First-principles data

With SCAN, we obtain for Ba2Cu3O4Cl2 (I4/mmm) a calculated energy gap of 0.1 eV.
Calculations on PrNi5 (P6/mmm) with optB88-vdW yield a longitudinal sound velocity of 5.17 km/s, a transverse sound speed cT of 2.69 km/s and a Debye temperature TD of 369 K. As measured, it has a Debye temperature of 230 K (hexagonal).
Calculations on SbF3 (Ama2) with optB86b-vdW yield a formation energy from the elements of -2.4 eV per atom. When it is measured, the formation enthalpy is -915.5 kJ/mol (orthorhombic, 298 K).
With MS2, we obtain for antifluorite Na2S (Fm-3m) an average volume per atom of 23 Å³ per atom. When it is measured, the volume is 23.39 Å³/atom (diffraction).